Computed values

| Crystal | Symmetry | System | Theory | Remark | Maximum zone-center phonon frequency (no LO-TO splitting) [cm⁻¹] | lab value |
|---|---|---|---|---|---|---|
| tetragonal ordered In0.4Ga0.2Al0.4N | I-4m2, tetragonal | - | DFT (r2SCAN) | without LO-TO splitting | 738 | - |
| trigonal Cd3Ga2 intermetallic | P-3m1, trigonal | at the lattice parameters of Ag3Ga2 | DFT (PBEsol) | without LO-TO splitting | 216 | - |
| Ni2Ge | P63/mmc | +0.5% biaxial strain in the (11-20) plane | PET-OMat-S (machine-learned potential) | without LO-TO splitting | 293 | - |
| KSrSb | P4/nmm | - | DFT (PBEsol) | without LO-TO splitting | 140 | - |
| rhombohedral K2PbSnCl6 (potassium lead tin chloride) | R3, rhombohedral | - | MACE-MPA-0 (machine-learned potential) | without LO-TO splitting | 237 | - |
| orthorhombic ordered In0.75Ga0.25P | Pmm2, orthorhombic | - | DFT (r2SCAN) | without LO-TO splitting | 353 | - |
| trigonal Hf2TiSe3Te3 | P3m1, trigonal | - | rVV10 | without LO-TO splitting | 246 | - |
| rock salt ScN | Fm-3m, cubic | +1.5% isotropic strain within the (110) plane | hybrid DFT (HSE06) | without LO-TO splitting | 300 | ScN (Fm-3m): highest zone-centre phonon 340.7 cm⁻¹ (film, spectroscopic ellipsometry) |
| rhombohedral K2LiYI6 (potassium lithium yttrium iodide) | R3, rhombohedral | - | DFT (PBEsol) | without LO-TO splitting | 193 | - |
| rhombohedral KRhF6 (potassium rhodium fluoride) | R-3, rhombohedral | at 20 GPa | hybrid DFT (HSE06) | without LO-TO splitting | 716 | - |
| tetragonal YTaAs (yttrium tantalum arsenide) | I4/mmm, tetragonal | +1.5% isotropic strain within the (001) plane | PET-OMAD-S (machine-learned potential) | without LO-TO splitting | 205 | - |
| MoCl6 | P-31m | at 1.5 GPa | HSE06+D3 | without LO-TO splitting | 409 | - |